Formula, Symmetry, Case, Method, Remark, Result, lab value
SnZnCdO4, Pmma, -, HSEsol, -, calculated band gap 1.96 eV, -
Mn3CoTe4, P-3m1, -, DFT-LDA, not the ground state, density of states within about 0.2 eV of the Fermi level 1.098 states/eV per atom; spin polarisation near the Fermi level -33.18 %; largest spin moment on one atom 3.502 μB, -
ordered Sb2Se0.5Te2.5, Cm, at 4 GPa, rev-vdW-DF2, -, volume 28.4 Å³/atom, -
Co5B3O9F, Cm, -, PBE+U, -, magnetic moment 0.17 μB/atom, -
Al4Ni3, C2/m, -, DFT (PBE), -, lattice constant a 11.44 Å; lattice constant b 3.883 Å; lattice constant c 4.787 Å; density 4.650 g/cm³; mean distance to the nearest neighbour 2.416 Å; β of the conventional cell 107.5 °, -
cadmium(II) chloride (CdCl2), -, ultrathin sheet, PBEsol+D3(BJ), -, electron affinity 3.83 eV, -
Ge2Au2Te5, P-3m1, P-3m1 order with 14% unlike pairs, rVV10, -, density of states within about 0.4 eV of the Fermi level 0.467 states/eV per atom; energy relative to the P-3m1 order with 29% unlike pairs -20.81 meV/atom, -
BAs, P63/mmc, "+1% biaxial strain in the (0001) plane, other dimensions held", rev-vdW-DF2, without LO-TO splitting, highest zone-center phonon 781 cm-1, "unstrained BAs (zinc blende, F-43m): highest zone-centre phonon 698 cm⁻¹ (single crystal, 294 K, Raman spectroscopy)"
magnesia (MgO), F-43m, -, rVV10, -, volume 12.2 Å³/atom, MgO (Fm-3m): volume 9.34 Å³/atom (diffraction)
divanadium hydride (V2H), I4_1/amd, -, DFT (PBE), -, lattice constant a 5.881 Å; lattice constant c 6.694 Å; density 5.904 g/cm³; mean distance to the nearest neighbour 1.800 Å; shortest distance from H to its first shell of neighbours 1.800 Å; longest distance from H to its first shell of neighbours 1.800 Å, "a = 6.001, c = 6.619 Å (β1, tetragonal)"
AlGa3In2P6, Cm, -, DFT (PBEsol), -, hole mass (harmonic mean over directions) 0.251 m_e, -
WMo2Si6, C222, -1.6% uniaxial strain along [001], DFT (PBEsol), -, volume 13.1 Å³/atom, -